r2SCAN gives hexagonal Hf2S (hafnium sulfide) (P6_3/mmc, no. 194) (-0.75% biaxial strain in the (0001) plane) a strain-induced change in total energy of 1.808 meV per atom and a mean biaxial stress (tension positive) of -1.847 GPa. r2SCAN predicts that monoclinic ordered PbZr0.5Ti0.5O3 (Pm, no. 6) has a volume of 16.2 Å^3/atom. PET-OMAD-S (machine-learned potential) predicts that In3GaAl2N6 (P3m1) has a volume of 13.1 Å^3/atom. HISS gives WIr2Cu (I4/mmm) a volume of 13.7 Å^3/atom. N12-SX predicts that hexagonal ZrC2 (zirconium carbide) (P6/mmm, no. 191) has a calculated band gap Eg of 0.00 eV. PET-OMat-S (machine-learned potential) predicts that tetragonal Ag2CdI4 (silver cadmium iodide) (P-42m, no. 111) (remark: without LO-TO splitting) has a highest-frequency Γ mode without LO–TO splitting of 132 1/cm. HSE06 gives tetragonal intermetallic TiTa2Al4 (I4/mmm, no. 139) (remark: without LO-TO splitting) a highest-frequency Γ mode without LO–TO splitting of 450 1/cm. r2SCAN+SOC predicts that orthorhombic intermetallic FeNi4 (Immm, no. 71) has a net magnetization of 1.14 μB per atom. Measurements on Fe0.2Ni0.8 (alloy, Fm-3m) find a saturation moment per atom of 1.06 μB (magnetization below 5 K). SevenNet-0 (machine-learned potential) predicts that rhombohedral HfTiWC2 (hafnium titanium tungsten carbide) (R3m, no. 160) has a volume of 12.8 Å^3/atom. HSE06 predicts that Zr2InN (P63/mmc) (+2% biaxial strain in the (11-20) plane) has a calculated band gap Eg of 0.00 eV. LDA gives tetragonal CuGa3As2Se2 (P-4m2, no. 115) (remark: without LO-TO splitting) a highest-frequency Γ mode without LO–TO splitting of 281 1/cm. PBEsol predicts that tetragonal SrAgPdSi2 (strontium silver palladium silicide) (I-4m2, no. 119) has a bulk modulus B0 of 98 GPa.